DFT results

When Bi11 Er11 Ni8 in C2 is calculated with r2SCAN+rVV10, the bulk modulus is 85 GPa.
When Ba2Ag4Se5 in C2/m is calculated with r2SCAN+rVV10, the bulk modulus is 48 GPa.
When Cd2Ti4N3 in P63mc is calculated with r2SCAN meta-GGA, the bulk modulus is 159 GPa.
We ran r2SCAN meta-GGA on Al2 Ge1 Zr3 in Cmcm and found that its bulk modulus is 119 GPa.
We ran r2SCAN+rVV10 on ordered In$_{0.5}$Al$_{0.5}$F$_{3}$ in R$\bar{3}$ and found that its bulk modulus is 39 GPa.
When Cs1 Nb1 O6 Te1 in Imma is calculated with DFT (PBEsol), the bulk modulus is 119 GPa.
We ran r2SCAN meta-GGA on As4 Cl1 Cs3 O12 Ta2 in P$\bar{1}$ and found that its bulk modulus is 22 GPa.
When Ir1 Ni1 Pt1 in P$\bar{3}$m1 is calculated with DFT-LDA, the bulk modulus is 319 GPa.
We ran r2SCAN meta-GGA on C4 Hf3 U1 in Pmmm and found that its bulk modulus is 219 GPa.
We ran r2SCAN meta-GGA on Al2 Cs1 F15 Hf2 in C2 and found that its bulk modulus is 26 GPa.
When YAl3O6 in C2/c is calculated with r2SCAN meta-GGA, the bulk modulus is 171 GPa.
We ran r2SCAN+rVV10 on Ga2S3 in P-3c1 and found that its bulk modulus is 21 GPa. Experimentally, Ga2S3 (Cc) has a bulk modulus of 49 GPa (powder, high-pressure X-ray diffraction data of Lai et al.).
We ran r2SCAN meta-GGA on Ge1 Sc1 Ta1 in I4/mmm and found that its bulk modulus is 125 GPa.
When Al3VO6 in R3 is calculated with r2SCAN+U, the bulk modulus is 246 GPa.
When BaCr10O15 in Cmce is calculated with r2SCAN+U, the bulk modulus is 174 GPa.
We ran r2SCAN+rVV10 on Al2 Ir4 Sb3 Ta3 in P$\bar{4}$3m and found that its bulk modulus is 194 GPa.